{"formula": "wurtzite-structure GaN containing 8.33 at.% zinc and 8.33 at.% silicon relative to total cations", "case": "(0001) film at 0% biaxial strain, one quasi-random Ga40Zn4Si4N48 cell", "xc": "DFT (r2SCAN)", "remark": "the same calculation in HSE06 missed its lab check", "calculated E_gap (counting any defect levels) [eV]": 2.00}
{"formula": "a-In-Ga-O (cation ratio In:Ga = 3:1)", "case": "In atom (neighbours O at 2.06, 2.09, 2.09 and 2.10 Å; nearest metal Ga at 3.18 Å; 2.3 Å from the defect) at an O vacancy (charge +1; the missing O was bonded to 4 In; nearest metals In at 2.0 Å, In at 2.3 Å, In at 2.6 Å, In at 3.4 Å and In at 3.9 Å)", "xc": "DFT (r2SCAN)", "remark": "a learned potential made the glass; it may ionize in a larger cell; this form is never the stable one in HSE06", "site-projected s spin magnetisation (PAW sphere) [electrons]": 0.019, "np↑ − np↓ within the atomic PAW sphere [electrons]": 0.013, "d-orbital spin population in the atom's PAW sphere [electrons]": 0.006}
{"formula": "shorted metal-ferroelectric-metal structure of Pca2_1 Hf₀.₅Zr₀.₅O₂(111) with Ru(0001) as top and bottom electrodes", "case": "6 cation planes thick, ordered alloy, hcp Ru strained to fit the film, abrupt single-domain model, polarization counted from cubic fluorite, with 1/4 O removed for each outermost cation at its top interface, polarized away from the top interface", "xc": "r2SCAN+rVV10", "remark": "the same calculation in HSE06 missed its lab check", "conduction-band offset from the electrode Fermi level (P away from the interface) [eV]": 1.67, "electron injection barrier at the electrode to which the polarization points [eV]": 2.04, "p-type SBH (polarization away from the interface) [eV]": 2.91, "p-type SBH (polarization into the interface) [eV]": 2.54}
{"formula": "TeOF₂⁻ + O dissociation channel of electron attachment to an isolated TeO₂F₂ molecule", "xc": "B2GP-PLYP-D3(BJ)//ωB97X-D3(BJ)", "remark": "not checked against measurements", "0 K thermochemical threshold energy [eV]": -0.30}
{"formula": "the gas-phase dissociative ionization e⁻ + BF3(NHMe2) → BF2(NHMe2)⁺ + F + 2 e⁻", "xc": "B2GP-PLYP-D3(BJ)//ωB97X-D3(BJ)", "remark": "not checked against measurements", "0 K thermochemical threshold energy [eV]": 12.22}
{"formula": "the gas-phase dissociative electron attachment e⁻ + GaH2(AsH3) → GaH2⁻ + AsH3", "xc": "CCSD(T)//ωB97X-D3(BJ)", "remark": "not checked against measurements", "0 K thermochemical threshold energy [eV]": -0.85}
{"formula": "SiH2(NMe2)2 adsorbed on α-cristobalite SiO2(101) with 4.9 single silanols per nm²", "case": "coverage 0.61 per nm², intact", "xc": "ωB97M-V//r2SCAN+rVV10", "remark": "the same calculation in r2SCAN+rVV10 missed its lab check", "adsorbate binding energy Eb (more negative = stronger binding) [eV]": -0.92}
{"formula": "gas-phase ion-pair formation e⁻ + ZrCpCl2 → ZrCl2⁺ + Cp⁻ + e⁻", "xc": "PBE0-D3(BJ)//ωB97X-D3(BJ)", "remark": "not checked against measurements", "0 K thermochemical threshold energy [eV]": 10.20}
{"formula": "alpha-Co₂Si", "xc": "rev-vdW-DF2", "remark": "a lower electronic state may exist", "mean atomic volume [Å³ per atom]": 10.5, "experiment": "volume 10.89 Å³/atom (diffraction)"}
{"formula": "SiH₃Cl* → SiH₂Cl* + H* on Co/Si-terminated CoSi(100)", "xc": "rev-vdW-DF2", "remark": "not checked against measurements", "reaction energy relative to isolated adsorbed species, without coadsorbate interactions [eV]": -0.18}
{"formula": "β-Si3N4", "sg": "P63/m", "case": "C on Si's site next to C on Si's site, charge +1, spin 1/2, about Cs symmetry", "xc": "hybrid DFT (HSE06)", "total spin population on the C atoms [electrons]": -0.01, "total spin population on the N atoms [electrons]": 1.00, "total spin population on the Si atoms [electrons]": 0.01}
{"formula": "a shorted capacitor of wurtzite Zn0.67Mg0.33O (0001) between N-ended TaN(111) electrodes", "case": "8 cation planes thick, ordered alloy with zigzag chains of the rarer cation, rock-salt TaN strained to fit the film, abrupt single-domain model, at the interface that the polarization points away from", "xc": "r2SCAN+rVV10", "remark": "not checked against measurements; an electrode reconstructed", "interfacial O–Ta contact density (O in the film, Ta in the electrode) [per nm²]": 11.0, "shortest O(film)–Ta(electrode) distance [angstrom]": 2.11, "mean interfacial bond length between film O and electrode Ta [angstrom]": 2.20, "interfacial Zn–Ta contact density (Zn in the film, Ta in the electrode) [per nm²]": 7.3, "shortest Zn(film)–Ta(electrode) distance [angstrom]": 2.89, "mean interfacial bond length between film Zn and electrode Ta [angstrom]": 2.93}
{"formula": "polar o-phase of HfO₂ (space group Pca2_1) doped with Mo at 6.25% of cation sites and charge-balanced by vacancies on 3.12% of cation sites", "case": "stress-free, one quasi-random Hf29Mo2O64 cell, uniform polarization reversal through the tetragonal structure", "xc": "r2SCAN+rVV10", "remark": "not checked against measurements; the tetragonal structure is distorted", "energy barrier to polarisation reversal, ΔEb [meV per formula unit]": 64.5, "total energy change on polarization reversal with the dopant configuration frozen [meV per formula unit]": 5.2, "spontaneous polarization Ps (half the switched charge along c) [μC/cm2]": 54.0}
{"formula": "quartz-type GeO₂", "case": "interstitial Li atom (Liᵢ), in the lowest form on its migration path", "xc": "hybrid DFT (HSE06)", "remark": "not checked against measurements", "lowest principal value of the elastic dipole tensor for q = +1, EF = E_VBM (positive = expansive) [eV]": 1.1, "intermediate principal value of the force dipole tensor (elastic dipole, positive for dilation of the crystal) in the +1 charge state, EF at the valence band top [eV]": 1.3, "highest principal component of the elastic dipole tensor, P_max (charge state +1, Fermi level at the valence band maximum, positive for expansion of the host) [eV]": 1.5}
{"formula": "In-Ga-Zn oxide (amorphous, 1:3:6 metal atomic ratio)", "case": "O atom (bonded to 1 In, 1 Ga and 2 Zn at 1.89 to 2.48 Å), defect-free, quenched sample 4", "xc": "r2SCAN with semicore states", "remark": "such values missed their lab check; a learned potential made the glass; the sign means little, as η is near 1", "¹⁷O QCC (C_Q) [MHz]": -4.22}
{"formula": "reaction of adsorbed Ru(CH₃CH(CH₂)CH₃)Cl₃ with adsorbed H to give adsorbed RuCl₃ and CH₃CH(CH₃)CH₃ on Al-terminated RuAl(100)", "xc": "harmonic transition-state theory on RPBE//rev-vdW-DF2", "remark": "a lower minimum lies just before the saddle", "log10 of the forward reaction rate per site in s⁻¹ at unit coverages and 200 °C": 9.8, "log10 of the forward reaction rate per site in s⁻¹ at unit coverages and 300 °C": 10.5, "log10 of the forward reaction rate per site in s⁻¹ at unit coverages and 400 °C": 10.9}
{"formula": "gaseous Ru(EtCp)(HCOO)", "xc": "ωB97X-D3(BJ)", "μ_tot [D]": 1.79}
{"formula": "amorphous TiO2", "case": "one Ne atom, at one cell's lowest site, centred 2.27 Å from the nearest atom of the undisturbed glass, closest contact Ne to O 2.43 Å", "xc": "PBE0-D3(BJ) on r2SCAN+rVV10 geometries", "remark": "not checked against measurements; a learned potential made the glass", "binding energy of the dissolved species in the host (free gas as zero, negative if bound) [eV]": 0.36}
{"formula": "Al", "sg": "Fm3̄m, no. 225", "case": "in tension along [111], other stresses relaxed", "xc": "DFT (r2SCAN)", "lateral strain normal to both the tensile axis and [11̄0] at 1% elongation [%]": -0.3, "lateral strain normal to both the tensile axis and [11̄0] at 2.5% elongation [%]": -0.6, "lateral strain normal to both the tensile axis and [11̄0] at 5% elongation [%]": -1.2, "lateral strain normal to both the tensile axis and [11̄0] at 7.5% elongation [%]": -1.6, "lateral strain normal to both the tensile axis and [11̄0] at 10% elongation [%]": -2.0, "lateral strain normal to both the tensile axis and [11̄0] at 12.5% elongation [%]": -2.3}
{"formula": "In-Ga-Zn oxide (amorphous, 2:1:3 metal atomic ratio)", "case": "hydroxyl's O at interstitial H (charge -1; with two electrons trapped on metals)", "xc": "HSE06 ΔSCF on r2SCAN geometries", "remark": "a learned potential made the glass; without the cell's charged background, about 0.2 eV higher per unit of positive charge; most sites may ionize in a larger cell; most sites include a lasting rearrangement of the glass; most sites are probably less stable than at charge +1", "mean shift in O 1s core-electron binding energy (ΔCEBE) across 8 sites, measured from the oxygen average in the defect-free film [eV]": 0.80, "O 1s core-level binding energy shift relative to the O average in the defect-free film (minimum over 8 sites) [eV]": -0.12, "highest of 8 site-resolved oxygen 1s binding-energy shifts, with the oxygen mean in the defect-free film taken as zero [eV]": 1.36}
{"formula": "4H-SiC(0001) with 1 ML of OH (one atop each surface Si)", "case": "butanethiol adsorbed, 0.98 nm² cell", "xc": "transition-state theory on optB88-vdW//r2SCAN+rVV10", "remark": "not checked against measurements; on the hexagonally stacked one of this polytype's two terraces", "log10 of the rate constant for non-dissociative desorption in s⁻¹ at 150 °C": 10.8, "log10 of the rate constant for non-dissociative desorption in s⁻¹ at 250 °C": 12.1, "log10 of the rate constant for non-dissociative desorption in s⁻¹ at 350 °C": 12.9}
{"formula": "wurtzite GaN", "case": "La atom occupying a Ga lattice site (LaGa), neutral, 1e20 defects/cm³, averaged over directions", "xc": "PBEsol (partly with r2SCAN force constants) + T-matrix and Boltzmann transport", "remark": "the same calculation in r2SCAN missed its lab check; from a small supercell, whose images affect the defect strongly", "loss of lattice thermal conductivity (LTC) at 300 K [%]": 61, "increase in thermal resistivity at 300 K [m K/kW]": 7.0}
{"formula": "Si2Cl6 adsorbed on Si(100)-(2×1), with one Cl on each dimer atom", "case": "coverage 0.85 per nm², intact", "xc": "r2SCAN+rVV10", "shortest non-bonded adsorbate Cl to surface Cl distance [angstrom]": 3.62, "largest change in Si–Si bond distance upon adsorption [angstrom]": 0.032, "largest change in Si–Cl bond distance upon adsorption [angstrom]": 0.004}
{"formula": "C40 TaSi₂", "sg": "P6₄22, no. 181", "xc": "r2SCAN+rVV10//rev-vdW-DF2 in VASP", "ΔHf [eV per atom]": -0.48, "experiment": "formation enthalpy -119.2 kJ/mol (hexagonal)"}
{"formula": "a 2-atom Ni cluster on a free monolayer of MoS2, with one top S in 16 missing", "case": "lowest heaped or upright form", "xc": "r2SCAN+rVV10", "shortest Ni-Ni distance in the cluster [angstrom]": 2.18, "nearest-neighbour distance to surface S [angstrom]": 2.16, "sum of the Bader charges of the cluster atoms [e]": 0.35, "net Hirshfeld spin moment of the cluster [Bohr magnetons]": 2.0, "metal–support adhesion energy of the whole cluster, with the free cluster held in its adsorbed shape (positive if bound) [eV]": 2.92}
{"formula": "Ir(111)-(2×2) with 0.25 ML of O in fcc sites", "case": "Si atom (in SiH; bonded to H, and to O and 3 Ir of the surface; one of 2 alike) of reacted Si2H6 (split into HOSi (with O from the slab, on Ir), 4 × H (on Ir) and SiH (on Ir and O)), coverage 0.98 per nm²", "xc": "r2SCAN ΔSCF on r2SCAN+rVV10 geometries", "remark": "not checked against measurements; other products may be lower", "Si 2p3/2 binding energy shift with respect to Si bound to 3 H and another Si in gaseous Si₂H₆ (adsorbate-free surface's work function added) [eV]": -0.27, "Si 2p3/2 XPS shift, initial-state part (ref. Si bonded to 3 H and 1 Si in Si₂H₆ gas, Φ of adsorbate-free surface added) [eV]": 2.52, "Si 2p3/2 final-state shift vs. Si bonded to 3 H and one Si in gas-phase Si₂H₆ after addition of the adsorbate-free substrate's work function [eV]": -2.79}
{"formula": "(111) planar fault of intrinsic type in a random face-centered cubic Ag₀.₇₅Pd₀.₂₅ alloy", "case": "without segregation", "xc": "DFT (r2SCAN)", "remark": "this method missed its lab check", "specific fault energy [mJ/m²]": 30.4}
{"formula": "rearranged form of amorphous Al2O3 with OH, after adsorbing 3.6 HF per nm²", "case": "removal of one surface atom as H2O(g), 1.11 nm² cell", "xc": "rev-vdW-DF2//r2SCAN+rVV10", "remark": "not checked against measurements; a rebuilt layer, which a real surface needn't reach; an upper bound; one patch of a glass that a learned potential made", "minimum removal energy over the sites sampled, any ligands coming from the surface [eV]": 0.74}
{"formula": "pristine TiN(100)", "case": "reaction Ru(chd)(CO)3 → C9H7O3Ru* + H* (by C-H scission, on the surface's metal atoms; Ru(chd)(CO)3 = tricarbonyl(1,3-cyclohexadiene)ruthenium) at a full inhibitor layer of butylphosphonic acid (bound by BuPO3H2 → PC4H10O3* + ½ H2; 5.6 per nm²), 1.78 nm² cell, gas at 10 Pa", "xc": "transition-state theory on rev-vdW-DF2//r2SCAN+rVV10", "remark": "not checked against measurements; a surface atom is drawn up, over an unknown barrier; from a constrained structure, not a true saddle; its electronic state is in doubt; the final products' energy is unknown; with estimated vibrations", "base-10 logarithm of the per-site net rate in s⁻¹ at 150 °C, assuming no competing reactions": -115.8, "base-10 logarithm of the per-site net rate in s⁻¹ at 250 °C, assuming no competing reactions": -94.0, "base-10 logarithm of the per-site net rate in s⁻¹ at 350 °C, assuming no competing reactions": -79.2}
{"formula": "beta-Ga2O3", "sg": "C2/m", "case": "N on O's site, on the O site with 4 Ga neighbours at a mean 2.01 Å, net spin 1 μB at charge 0 and 0 μB at charge -1, in a metastable form at charge 0", "xc": "hybrid DFT (HSE06)", "remark": "the host also self-traps holes; such barriers missed their lab check, and real ones can be far lower", "activation barrier for capture of a hole at charge -1, Marcus model [eV]": 0.02}
{"formula": "gas-phase reaction SeBr2 → SeBr + Br", "xc": "ωB97M-V//PBE0-D3(BJ)", "reaction enthalpy for bond cleavage at 298 K [kJ mol⁻¹]": 184.1, "ΔGr at 298 K and 1 bar [kJ mol⁻¹]": 150, "ΔGr at 500 K and 1 bar [kJ mol⁻¹]": 126, "ΔGr at 700 K and 1 bar [kJ mol⁻¹]": 102}
{"formula": "amorphous In-Ga-Zn oxide (In:Ga:Zn = 2:2:1)", "case": "Ga atom (bonded to 4 O; 3.10 Å from the defect) at interstitial H (charge -1; as a hydroxyl; nearest metals Zn at 2.5 Å, Ga at 2.5 Å, In at 2.8 Å, Zn at 2.8 Å and In at 3.0 Å)", "xc": "HSE06 on r2SCAN geometries", "remark": "such values missed their lab check; a learned potential made the glass; metals trap two of the electrons, and in HSE06 such forms are almost never as stable as charge +1", "nuclear quadrupole coupling constant C_Q of ⁷¹Ga [MHz]": -13.4}